DFT results

Within r²SCAN, Ti5C2N3 (C2/m) (+1.5% biaxial strain in the (001) plane) is found to have a lattice parameter a of 9.710 angstrom, a lattice parameter b of 4.331 angstrom, a c lattice constant of 6.787 angstrom, a calculated density of 5.075 g/cc, an average nearest-neighbour interatomic distance of 2.118 angstrom and a shortest bond length from C to its first coordination sphere of 2.102 angstrom. Within PBEsol, Mg3SbBi (P3m1) is found to have a lattice parameter a of 4.603 angstrom, a c lattice constant of 7.259 angstrom, a calculated density of 5.032 g/cc, an average nearest-neighbour interatomic distance of 2.912 angstrom, a shortest bond length from Bi to its first coordination sphere of 2.885 angstrom and a distance from bismuth to the furthest atom in its first coordination sphere of 3.119 angstrom. ScCuS2 (P3m1) was studied in PBEsol, where its lattice parameter a equals 3.702 angstrom, its c lattice constant equals 5.917 angstrom, its calculated density equals 4.081 g/cc and its average nearest-neighbour interatomic distance equals 2.324 angstrom. Experimentally, ScCuS2 (P3m1) has a = 3.733, c = 6.098 Å (trigonal, single crystal). Within PBEsol, Ta2O5 (I4/mmm) is found to have a lattice parameter a of 5.251 angstrom, a c lattice constant of 9.587 angstrom, a calculated density of 5.551 g/cc, an average nearest-neighbour interatomic distance of 1.909 angstrom and a shortest Ta–X distance (X any atom) of 1.887 angstrom. In the lab, Ta2O5 (orthorhombic) shows a density of 8.02 g/cm³ (theoretical density). Li2GaAlO4 (C2221) (+2% biaxial strain in the (001) plane) was studied in PBE, where its lattice parameter a equals 7.606 angstrom, its lattice parameter b equals 7.678 angstrom, its c lattice constant equals 6.268 angstrom, its calculated density equals 3.168 g/cc, its average nearest-neighbour interatomic distance equals 1.841 angstrom and its shortest bond length from Li to its first coordination sphere equals 1.962 angstrom. RbNaCO3 (P3m1) (-1.5% uniaxial strain along [0001]) was studied in PBEsol, where its lattice parameter a equals 5.568 angstrom, its c lattice constant equals 6.993 angstrom, its calculated density equals 2.980 g/cc, its average nearest-neighbour interatomic distance equals 1.751 angstrom, its shortest bond length from Na to its first coordination sphere equals 2.406 angstrom and its distance from sodium to the furthest atom in its first coordination sphere equals 3.420 angstrom. Pb2ZrSnO6 (I4mm) (+1% biaxial strain in the (001) plane) was studied in PBE, where its lattice parameter a equals 5.947 angstrom, its c lattice constant equals 8.337 angstrom, its calculated density equals 8.113 g/cc, its average nearest-neighbour interatomic distance equals 2.170 angstrom, its shortest bond length from Pb to its first coordination sphere equals 2.608 angstrom and its distance from lead to the furthest atom in its first coordination sphere equals 2.608 angstrom. Within r²SCAN, LiAlNb2O6 (Pmm2) (at 4 GPa) is found to have a lattice parameter a of 2.947 angstrom, a lattice parameter b of 9.517 angstrom, a c lattice constant of 3.973 angstrom, a calculated density of 4.704 g/cc, an average nearest-neighbour interatomic distance of 1.846 angstrom and a shortest bond length from Li to its first coordination sphere of 2.163 angstrom. Within PBE, GeSi2O6 (C2) (+1% biaxial strain in the (010) plane) is found to have a lattice parameter a of 8.891 angstrom, a lattice parameter b of 4.984 angstrom, a c lattice constant of 5.641 angstrom, a calculated density of 2.986 g/cc, an average nearest-neighbour interatomic distance of 1.656 angstrom and a shortest bond length from O to its first coordination sphere of 1.638 angstrom. Within PBEsol, a sheet of Mg2SnBr6 is found to have a lattice parameter a of 3.917 angstrom, a lattice parameter b of 21.01 angstrom, an average nearest-neighbour interatomic distance of 2.702 angstrom and a thickness between the outermost atoms of 3.279 angstrom. Within PBEsol, TiHf2NbO8 (Pmmm) is found to have a lattice parameter a of 3.111 angstrom, a lattice parameter b of 6.712 angstrom, a c lattice constant of 6.743 angstrom, a calculated density of 7.380 g/cc, an average nearest-neighbour interatomic distance of 2.022 angstrom and a shortest bond length from Hf to its first coordination sphere of 2.036 angstrom. Within r²SCAN, Al5B2N7 (R3m) is found to have a lattice parameter a of 2.964 angstrom, a c lattice constant of 50.63 angstrom, a calculated density of 3.291 g/cc and an average nearest-neighbour interatomic distance of 1.744 angstrom. Within PBE, a sheet of Sn2GeSe6 is found to have a lattice parameter a of 6.560 angstrom, an average nearest-neighbour interatomic distance of 2.633 angstrom and a thickness between the outermost atoms of 3.128 angstrom. Within PBE, In3GaP2As2 (R3m) is found to have a lattice parameter a of 4.219 angstrom, a c lattice constant of 82.80 angstrom, a calculated density of 4.887 g/cc and an average nearest-neighbour interatomic distance of 2.548 angstrom. Within PBE, Tb2Mn3Ge5 (Ibam) is found to have a lattice parameter a of 9.752 angstrom, a lattice parameter b of 12.38 angstrom and a c lattice constant of 5.651 angstrom. Zn3S2Se (P3m1) (-1.5% biaxial strain in the (0001) plane) was studied in PBEsol, where its lattice parameter a equals 3.790 angstrom, its c lattice constant equals 19.09 angstrom, its calculated density equals 4.743 g/cc, its average nearest-neighbour interatomic distance equals 2.325 angstrom, its shortest bond length from S to its first coordination sphere equals 2.304 angstrom and its distance from sulfur to the furthest atom in its first coordination sphere equals 2.321 angstrom. Ca2CoVO6 (P4/mmm) was studied in PBE, where its lattice parameter a equals 3.800 angstrom, its c lattice constant equals 7.461 angstrom, its calculated density equals 4.409 g/cc and its average nearest-neighbour interatomic distance equals 2.012 angstrom. Co3NiSi8 (Cmmm) was studied in PBEsol, where its lattice parameter a equals 7.518 angstrom, its lattice parameter b equals 10.65 angstrom, its c lattice constant equals 3.764 angstrom, its calculated density equals 5.069 g/cc, its average nearest-neighbour interatomic distance equals 2.294 angstrom and its shortest bond length from Ni to its first coordination sphere equals 2.322 angstrom. Within PBEsol, CoPd (P4/mmm) (+2% biaxial strain in the (001) plane) is found to have a lattice parameter a of 2.682 angstrom, a c lattice constant of 3.605 angstrom, a calculated density of 10.59 g/cc, an average nearest-neighbour interatomic distance of 2.616 angstrom, a shortest bond length from Pd to its first coordination sphere of 2.616 angstrom and a distance from palladium to the furthest atom in its first coordination sphere of 2.682 angstrom. Within PBE, Ni is found to have a lattice parameter a of 3.518 angstrom, a calculated density of 8.956 g/cc, an average nearest-neighbour interatomic distance of 2.487 angstrom and a shortest Ni–X distance (X any atom) of 2.487 angstrom. Experimentally, it has a = 3.524 Å (face-centered cubic, 300 K) and a density of 8.9 g/cm³ (fibre). Within PBEsol, Mg2Zn3S5 (R3m) is found to have a lattice parameter a of 3.863 angstrom, a c lattice constant of 47.58 angstrom, a calculated density of 3.282 g/cc, an average nearest-neighbour interatomic distance of 2.349 angstrom, a shortest bond length from Mg to its first coordination sphere of 2.398 angstrom and a distance from magnesium to the furthest atom in its first coordination sphere of 2.450 angstrom. Within PBEsol, rutile IrO2 is found to have a lattice parameter a of 4.467 angstrom, a c lattice constant of 3.151 angstrom, a calculated density of 11.84 g/cc and an average nearest-neighbour interatomic distance of 1.951 angstrom. Experimentally, it has a = 4.499, c = 3.155 Å (rutile) and a density of 11.66 g/cm³ (tetragonal). Within r²SCAN, Ge2Sb2S5 (Cm) is found to have a lattice parameter a of 12.28 angstrom, a lattice parameter b of 5.477 angstrom, a c lattice constant of 8.611 angstrom, a calculated density of 4.223 g/cc, an average nearest-neighbour interatomic distance of 2.485 angstrom and an interaxial angle β in the conventional cell of 131.8 degrees. Within PBE, Fe6Co5Ni (Pmmm) (-1.6% uniaxial strain along [010]) is found to have a lattice parameter a of 2.879 angstrom, a lattice parameter b of 5.600 angstrom, a c lattice constant of 8.546 angstrom, a calculated density of 8.296 g/cc, an average nearest-neighbour interatomic distance of 2.458 angstrom and a shortest bond length from Co to its first coordination sphere of 2.454 angstrom. Within PBE, MgCd2SSe2 (Imm2) (-3.6% biaxial strain in the (001) plane) is found to have a lattice parameter a of 4.107 angstrom, a lattice parameter b of 12.34 angstrom, a c lattice constant of 6.295 angstrom, a calculated density of 4.572 g/cc, an average nearest-neighbour interatomic distance of 2.534 angstrom and a shortest bond length from Se to its first coordination sphere of 2.578 angstrom. MnVN2Br2 (P-6m2) (+1.5% biaxial strain in the (0001) plane) was studied in rev-vdW-DF2, where its lattice parameter a equals 3.365 angstrom, its c lattice constant equals 10.71 angstrom, its calculated density equals 4.644 g/cc, its average nearest-neighbour interatomic distance equals 2.131 angstrom, its shortest bond length from Br to its first coordination sphere equals 2.615 angstrom and its distance from bromine to the furthest atom in its first coordination sphere equals 2.615 angstrom. 14H-SiC (P3m1) (at 7.5 GPa) was studied in PBEsol, where its lattice parameter a equals 3.046 angstrom, its c lattice constant equals 34.86 angstrom, its calculated density equals 3.327 g/cc, its average nearest-neighbour interatomic distance equals 1.865 angstrom, its shortest bond length from C to its first coordination sphere equals 1.864 angstrom and its distance from carbon to the furthest atom in its first coordination sphere equals 1.873 angstrom. In the lab, SiC (P3m1) at ambient pressure shows a = 3.08, c = 35.277 Å (diffraction). In the lab, SiC (moissanite, hexagonal, Z = 6, P63mc) at ambient pressure shows a density of 3.218 g/cm³. Within PBEsol, LiIO3 (P63) (+3% uniaxial strain along [0001]) is found to have a lattice parameter a of 5.391 angstrom, a c lattice constant of 5.215 angstrom, a calculated density of 4.602 g/cc, an average nearest-neighbour interatomic distance of 1.881 angstrom, a shortest bond length from I to its first coordination sphere of 1.832 angstrom and a distance from iodine to the furthest atom in its first coordination sphere of 1.832 angstrom. Experimentally, unstrained LiIO3 (α, P63) has a = 5.481, c = 5.171 Å (single crystal). Experimentally, unstrained LiIO3 (α, hexagonal, P63) has a density of 4.5 g/cm³ (293 K). hcp Ag (-1.2% biaxial strain in the (0001) plane) was studied in PBE, where its lattice parameter a equals 2.896 angstrom, its c lattice constant equals 4.850 angstrom, its calculated density equals 10.17 g/cc, its average nearest-neighbour interatomic distance equals 2.896 angstrom, its shortest bond length from Ag to its first coordination sphere equals 2.896 angstrom and its distance from silver to the furthest atom in its first coordination sphere equals 2.945 angstrom. Measurements on unstrained Ag (P63/mmc) find a = 2.93, c = 4.79 Å (diffraction). Measurements on unstrained Ag (phase not stated) find a density of 10.5 g/cm³ (293 K, cubic). Within PBEsol, HfSiO4 (C2/m) is found to have a lattice parameter a of 12.11 angstrom, a lattice parameter b of 3.729 angstrom, a c lattice constant of 6.900 angstrom, a calculated density of 6.257 g/cc, an average nearest-neighbour interatomic distance of 1.749 angstrom and an interaxial angle β in the conventional cell of 112.8 degrees. Measurements on HfSiO4 (hafnon, zircon type, I41/amd) find a density of 7 g/cm³. HfVO4 (Pc) was studied in r²SCAN, where its lattice parameter a equals 4.865 angstrom, its lattice parameter b equals 4.911 angstrom, its c lattice constant equals 5.314 angstrom, its calculated density equals 7.718 g/cc, its average nearest-neighbour interatomic distance equals 1.895 angstrom and its interaxial angle β in the conventional cell equals 96.02 degrees. InVS2Se2 (Cm) (+1.5% uniaxial strain along [001]) was studied in PBE+D3(BJ), where its lattice parameter a equals 11.22 angstrom, its lattice parameter b equals 3.613 angstrom, its c lattice constant equals 6.718 angstrom, its calculated density equals 4.885 g/cc, its average nearest-neighbour interatomic distance equals 2.434 angstrom and its shortest bond length from S to its first coordination sphere equals 2.327 angstrom.